Computed values

formula, space group, case, theory, theoretical E_gap [eV], experiment
Ta2WVSe8, P3m1, on the lattice of Ta2WVS8, r2SCAN+rVV10, 0.00, -
LiAlO2, P6_3/mmc, -, M05-2X, 8.61, -
LiZn2ScO4, I-42m, on the lattice of LiZn2GaO4, HSE06, 4.55, -
NaAs3O4Br2, Amm2, on the lattice of NaSb3O4Br2, HSE06, 1.54, -
BaZn2Si, Pmmn, -, HSEsol, 0.00, -
L12 Ni3Sn, Pm-3m, -2.4% uniaxial strain along [001], MS-B86bl, 0.00, "unstrained Ni3Sn (P63/mmc): band gap 0 eV (a metal, no gap)"
HAlS2, Pmn2_1, -, GW (G₀W₀@r2SCAN), 3.43, -
VW3NiSi7, Pmm2, -, r²SCAN, 0.00, -
Cd2Mg6S5Te3, P3m1, "+1% biaxial strain in the (0001) plane, other dimensions held", r2SCAN+rVV10, 0.97, -
K3Li2Nb5O15, P4/mbm, +3% biaxial strain in the (110) plane, HSE06, 2.93, unstrained K3Li2Nb5O15 (P4bm): band gap 3.2 eV (298 K)
Si3C4, C2/m, -, HSE06, 1.55, -
MgCdSe2, P-6m2, -, HSE03, 0.99, -
ZrSnS4, P-4m2, -1% uniaxial strain along [001], SCAN0, 2.70, -
MgGa2Te4, P-42m, -, HSE06, 1.44, -
Ta2W4Mo, R-3m, +2.4% uniaxial strain along [0001], r²SCAN, 0.00, -
CrSnO2, P63/mmc, spins parallel, HSE06, 0.00, -
ZrSiS4, I4_1/amd, -, LDA, 1.44, -
Ti3Se4Te2, C2/m, -, r2SCAN+D3(BJ), 0.00, -
AgSc2AlO5, P3m1, -, HSE06, 1.47, -
CdS, P3m1, -, WC, 0.95, "CdS (hexagonal, P63mc): band gap 2.53 eV"
Ca3BiClBr2, P4/mmm, -, SCAN, 1.88, -
MgZn5Se2Te4, P3m1, "+2.25% uniaxial strain along [1-100], other dimensions held", M06-SX, 1.67, -
ScGe2SbTe5, P3m1, "+2% biaxial strain in the (0001) plane, other dimensions held", HSE06, 0.69, -
W2Co3PtNi2, Pmm2, +0.75% uniaxial strain along [001], N12, 0.00, -